{"compound": "monoclinic BiSbSe5Sn2", "space_group": "Cm", "method": "GGA-PBEsol", "polycrystalline shear modulus in the Voigt-Reuss-Hill approximation [GPa]": 21.39, "Young's modulus E in the Hill approximation [GPa]": 54.44, "νH": 0.273, "polycrystalline longitudinal elastic wave velocity vl [km/s]": 3.286, "aggregate shear-wave velocity VS [km/s]": 1.837, "Debye temperature (elastic) [K]": 200.4}
{"compound": "rhombohedral KAg2YCl6 (potassium silver yttrium chloride)", "space_group": "R-3", "method": "HSE", "formation energy [eV atom⁻¹]": -1.69}
{"compound": "trigonal MgCu2Se2 (magnesium copper selenide)", "space_group": "P-3m1", "method": "evGW0@PBEsol", "theoretical min. direct gap [eV]": 1.131}
{"compound": "rhombohedral intermetallic VNb4", "space_group": "R-3m", "method": "r²SCAN+SOC", "average volume per atom [Å^3/atom]": 17.1}
{"compound": "monoclinic O2S3Sc2Sr2", "space_group": "C2/m", "method": "r²SCAN", "hole eff. mass (directional harmonic avg.) [m_e]": 0.670}
{"compound": "monoclinic Cu2GeMgSe3Te", "space_group": "Cm", "method": "evGW@r²SCAN", "theoretical Eg [eV]": 0.72}
{"compound": "orthorhombic ordered Hf0.75Zr0.25", "space_group": "Cmmm", "method": "PET-OMat-S (machine-learned potential)", "bulk elastic modulus [GPa]": 88}
{"compound": "ZnY4Se7", "space_group": "Cm", "method": "r²SCAN", "hole eff. mass (directional harmonic avg.) [m_e]": 0.515}
{"compound": "rhombohedral ordered Ga0.5Al0.5As0.5Sb0.5", "space_group": "R3m", "system": "[11-20], [0001] shear strain component = +3%", "method": "HSE", "theoretical Eg [eV]": 0.46}
{"compound": "Cr2FeAl", "space_group": "Pmmm", "system": "-2.4% biaxial strain in the (001) plane", "method": "GGA-PBEsol", "remark": "without LO-TO splitting", "highest phonon wavenumber at q = 0 (without LO–TO splitting) [cm-1]": 462}
{"compound": "tetragonal intermetallic LaCoZnGa2", "space_group": "I-4m2", "method": "MACE-MPA-0 (machine-learned potential)", "formation energy [eV atom⁻¹]": -0.40}
{"compound": "tetragonal intermetallic TiZnBi", "space_group": "I4/mmm", "method": "HSE", "bulk elastic modulus [GPa]": 74}
{"compound": "RbAgAsCl6", "space_group": "C2", "system": "on the lattice of KAgAsCl6", "method": "GGA-PBEsol", "remark": "doubtful: the average over energy may be far from the value at the Fermi level itself, and can even change the other way", "N(E) within ~0.2 eV of EF [states/eV per atom]": 0.553}
{"compound": "hexagonal MoN (molybdenum nitride)", "space_group": "P6_3/mmc", "method": "r²SCAN+D3(BJ)", "theoretical Eg [eV]": 0.00, "observed": "MoN (phase not stated): band gap 0 eV (a metal, no gap)"}
{"compound": "NaO3At", "space_group": "R3c", "method": "PBEsol0", "theoretical Eg [eV]": 3.09}
{"compound": "cubic Ca3AlO (calcium aluminum oxide)", "space_group": "Pm-3m", "system": "ε_[110] = -0.5%, uniaxial", "method": "HSE03", "N(E) within ~0.2 eV of EF [states/eV per atom]": 0.544}
{"compound": "orthorhombic ordered MoAs0.5P0.5", "space_group": "Pmn2_1", "method": "r²SCAN", "λ": 0.462, "mean free path of electrons at 300 K [nm]": 3.732}
{"compound": "Na4SSe", "space_group": "P4/mmm", "method": "HSE", "theoretical Eg [eV]": 3.23}
{"compound": "trigonal FRuSe", "space_group": "P3m1", "system": "same cell size and shape as RuSF", "method": "r²SCAN+rVV10", "remark": "without LO-TO splitting", "highest phonon wavenumber at q = 0 (without LO–TO splitting) [cm-1]": 332}
{"compound": "V6Mo3ZnW2", "space_group": "Immm", "method": "HSE", "wavenumber of the lowest-lying optical phonon at the Brillouin zone centre (negative if imaginary) [cm-1]": 114.6}
{"compound": "ZrPtGe", "space_group": "F-43m", "system": "-4.5% biaxial strain in the (001) plane, other dimensions held", "method": "r²SCAN-L", "ΔE vs. the undeformed cell [meV/atom]": 94.25, "average of the two in-plane principal stresses (tension taken as positive) [GPa]": -18.30}
{"compound": "monoclinic ordered CuAlS1.5Te0.5", "space_group": "C2", "method": "GGA-PBEsol", "average volume per atom [Å^3/atom]": 20.0}
{"compound": "tetragonal AgBrK2O", "space_group": "P4/mmm", "method": "MACE-MPA-0 (machine-learned potential)", "polycrystalline shear modulus in the Voigt-Reuss-Hill approximation [GPa]": 14.44, "Young's modulus E in the Hill approximation [GPa]": 36.17, "elastic stiffness c11 [GPa]": 32.51, "elastic stiffness c12 [GPa]": 11.09, "elastic stiffness c13 [GPa]": 13.21, "elastic stiffness c33 [GPa]": 108.6}
{"compound": "orthorhombic SrIn2O4 (strontium indium oxide)", "space_group": "Cmcm", "method": "r²SCAN", "crystal density [g/cm3]": 6.738, "mean nearest-neighbour (NN) spacing [Å]": 2.192, "unit-cell parameter a [Å]": 3.283, "unit-cell parameter b [Å]": 10.73, "unit-cell parameter c [Å]": 10.67, "mean In–neighbor distance (6 nearest neighbors) [Å]": 2.220}
{"compound": "monoclinic AsBi2SbSe2Te4", "space_group": "Pm", "method": "rVV10", "bulk elastic modulus [GPa]": 34}
{"compound": "trigonal MgTlBiCl6 (magnesium thallium bismuth chloride)", "space_group": "P312", "method": "GGA-PBEsol", "low-frequency dielectric constant": 10.5}
{"compound": "LaPdGaAl", "space_group": "R3m", "method": "GGA-PBEsol", "N(E) within ~0.2 eV of EF [states/eV per atom]": 0.647, "average band velocity magnitude at EF [10⁵ m/s]": 3.872, "polycrystalline shear modulus in the Voigt-Reuss-Hill approximation [GPa]": 40.84, "Young's modulus E in the Hill approximation [GPa]": 105.7, "elastic stiffness c11 [GPa]": 170.0, "elastic stiffness c12 [GPa]": 71.69}
{"compound": "monoclinic AsGePZn", "space_group": "Cc", "method": "HSEsol+SOC", "remark": "doubtful", "electron band mass [m_e]": 0.21}
{"compound": "tetragonal intermetallic MgZr2In3", "space_group": "P4/mmm", "method": "optB86b-vdW", "N(E) within ~0.4 eV of EF [states/eV per atom]": 0.591}
{"compound": "Ga3Al2N3P2", "space_group": "R3m", "system": "on the lattice of Ga3Al2N3As2", "method": "HSE", "N(E) within ~0.2 eV of EF [states/eV per atom]": 0.041}
{"compound": "delafossite CoO2Pd", "space_group": "R-3m", "method": "GGA-PBEsol", "remark": "doubtful: two programs disagree under PBEsol", "c-axis Drude plasma frequency [eV]": 0.335, "product of resistivity and electron mean free path along the c direction [10⁻¹⁶ Ω m²]": 1990, "observed": "plasma energy 0.285 eV (single crystal, along c, 295 K, polarized reflectance)"}
{"compound": "hexagonal AsHfPTa", "space_group": "P-6m2", "method": "GGA-PBEsol", "elastic stiffness c33 [GPa]": 265.0, "elastic stiffness c44 [GPa]": 143.6, "νH": 0.272, "polycrystalline longitudinal elastic wave velocity vl [km/s]": 5.053, "aggregate shear-wave velocity VS [km/s]": 2.826, "Debye temperature (elastic) [K]": 361.5}